DFT (PBEsol) predicts that Mn5O8 (C2/m) (-3.6% uniaxial strain along [010]) (remark: doubtful: this method may have relaxed the cell to another structure than the given one) has a longest distance from O to its first shell of neighbours of 2.072 Å and a mean transverse strain of 1.101 %.

DFT (PBE) gives a 2D form of Hf<sub>2</sub>S<sub>2</sub>SeTe (remark: doubtful: the gap is so narrow that the bands may be crossed or inverted) a theoretical band gap of 0.1 eV.

RPBE gives TiPtSi (F-43m) (-1% strain applied along the [001] axis) a theoretical smallest direct gap of 1.693 eV.

MACE-MPA-0 (machine-learned potential) gives Ti<sub>3</sub>GeO<sub>8</sub> (P4/mmm) a formation energy of -2.5 eV/atom.

DFT-LDA gives MgZnO<sub>2</sub> (Cmmm) a volume of 12 Å³/atom.

r2SCAN meta-GGA predicts that Sn<sub>4</sub>S<sub>2</sub>SeTe (C2/m) has a density of 5.725 g/cm³, a mean distance to the nearest neighbour of 2.919 Å, a lattice constant a of 14.09 Å, a lattice constant b of 4.250 Å, a lattice constant c of 7.322 Å and a β of the conventional cell of 99.52 °.

r2SCAN meta-GGA predicts that MnGa<sub>4</sub> (Im-3m) has a volume of 17 Å³/atom.

SevenNet-l3i5 (machine-learned potential) predicts that TaNbSb<sub>2</sub> (Imm2) (remark: doubtful: it relaxed to a cell whose proportions differ from the given one's by over 8%; without LO-TO splitting) has a highest zone-center phonon frequency of 213 cm-1.

DFT (PBEsol) gives ScGa<sub>4</sub>AlN<sub>6</sub> (Cm) (remark: doubtful) a hole mass (harmonic mean over directions) of 1.001 m_e.

DFT (PBEsol) gives MgCdZn<sub>2</sub>O<sub>4</sub> (P3m1) an elastic Debye temperature of 335.9 K.

PBE+D3 gives cubic Cs<sub>2</sub>AgInBr<sub>6</sub> a lowest optical phonon at the zone centre (negative if imaginary) of 28.53 cm⁻¹.

AM05 predicts that Ba<sub>2</sub>MgF<sub>6</sub> (P-3m1) has a mean electron effective mass of 0.50 m_e.

WC predicts that delafossite CuAlO2 (R-3m) (+1.6% biaxial strain in the (0001) plane) has a theoretical smallest direct gap of 2.697 eV.

PBE+U gives LiMn<sub>2</sub>BiO<sub>4</sub> (P4/nmm) a largest spin moment on one atom of 4.520 μB.

rev-vdW-DF2 predicts that SbBN<sub>2</sub> (P-6m2) has a volume of 12 Å³/atom.

PET-OMat-S (machine-learned potential) gives NaGaSe2 (I-42d) a formation energy of -0.9 eV/atom.

AM05 gives zinc-blende CdO a volume of 16 Å³/atom. Measurements on CdO (Fm-3m) find a volume of 12.95 Å³/atom (diffraction).

MACE-MPA-0 (machine-learned potential) predicts that GaAlAs<sub>2</sub> (P3m1) has a volume of 24 Å³/atom.

DFT (PBEsol) gives AgAu<sub>3</sub>O<sub>2</sub> (R-3m) ((0001)-plane biaxial strain: +0.75%) a volume of 17 Å³/atom.

PET-OMat-S (machine-learned potential) gives Mn<sub>3</sub>Ni (Pm-3m) (remark: not the ground state) a volume of 11 Å³/atom.

r2SCAN meta-GGA predicts that Y<sub>5</sub>Si<sub>3</sub>C (P6<sub>3</sub>/mcm) has a formation energy of -0.8 eV/atom.

DFT (PBEsol) gives CoPtNi2Si4 (Pm) (+0.8% uniaxial strain along [100]) a volume of 13 Å³/atom.

PBE+D3(BJ) predicts that W<sub>2</sub>S<sub>3</sub>Se (P-6m2) (P-6m2 ordering, 20% unlike pairs) has a volume of 18 Å³/atom.

DFT (PBE) gives BaAlGe (P-6m2) ((0001)-plane biaxial strain: +2.25%) a lattice constant a of 4.482 Å, a lattice constant c of 5.103 Å, a density of 4.431 g/cm³, a mean distance to the nearest neighbour of 2.937 Å, a shortest distance from Al to its first shell of neighbours of 2.588 Å and a longest distance from Al to its first shell of neighbours of 2.588 Å. Measurements on unstrained BaAlGe (P-6m2) find a = 4.351, c = 5.14 Å (experimental lattice constant quoted from Evans et al.).